DFT results

PBE gives TiZrHf2O8 in Pmm2 a V/N of 11.1 Å³/atom.
LDA gives NiCoPd2O4 in P2/m (-4.5% [001] uniaxial strain, lateral dimensions fixed) a magnetization M of 0.09 μ_B/atom.
PBE+U gives NiCoNaF6 in P4_2nm a lattice parameter a of 4.815 Å and a lattice parameter c of 9.488 Å.
revPBE+D3(BJ) gives wurtzite AlN in P63mc (remark: doubtful: it includes the strain energy of another functional's geometry) a formation enthalpy of -1.52 eV per atom. Experimentally, it has a formation enthalpy of -318 kJ/mol (hexagonal, 298.15 K).
WC predicts that Hf2CTa in Imm2 has a mean density of states in a window of roughly ±0.2 eV centred on EF of 0.780 states/eV per atom and a mean Fermi speed of 2.795 10⁵ m/s.
PBE predicts that W3Ni in Pm-3m (remark: doubtful: it includes the strain energy of another functional's geometry) has a formation enthalpy of 0.19 eV per atom.
PBEsol gives In in Fm-3m a mean density of states in a window of roughly ±0.2 eV centred on EF of 0.456 states/eV per atom and a mean Fermi speed of 14.56 10⁵ m/s.
r2SCAN predicts that WC-type niobium(III) nitride has a density ρ of 8.204 g/cm^3, a ⟨dNN⟩ of 2.228 Å, a lattice parameter a of 2.950 Å, a lattice parameter c of 2.872 Å and a shortest distance between niobium and a neighbouring atom of 2.228 Å. Experimentally, NbN (P-6m2) has a = 2.94, c = 2.79 Å (diffraction). Experimentally, NbN (cubic, Fm-3m) has a density of 8.47 g/cm³ (298 K).